[HSE06] Ba2LaO6Ru (space group R-3, no. 148) (remark: not the ground state): calculated largest spacing between adjacent energy levels near the Fermi level = 2.261 eV, calculated electronic gap between occupied and empty levels = 2.261 eV, maximum local spin moment = 1.905 Bohr magnetons; vs measured: Ba2LaO6Ru (P-1): ordered moment = 1.96 μB (powder, for Ru, neutron diffraction)